Calculated properties

formula & space group & case & observed & functional & result \\
\hline
Ni4AgZn5 & P4/mmm & +1.5% uniaxial strain along [110] & - & PBE & lattice constant a 2.765 Å; lattice constant c 16.89 Å; density 8.611 g/cm³; mean distance to the nearest neighbour 2.534 Å; shortest distance from Ag to its first shell of neighbours 2.765 Å; longest distance from Ag to its first shell of neighbours 2.864 Å \\
thortveitite-type In$_2$Ge$_2$O$_7$ & - & +1.6% uniaxial strain along [100] & In2Ge2O7 (C2/m): a = 6.647, b = 8.773, c = 4.918 Å (300 K, X-ray diffraction, on the paper's own axes) & PBE & lattice constant a 6.864 Å; lattice constant b 8.890 Å; lattice constant c 4.988 Å; density 5.451 g/cm³; mean distance to the nearest neighbour 1.837 Å; shortest distance from In to its first shell of neighbours 2.145 Å \\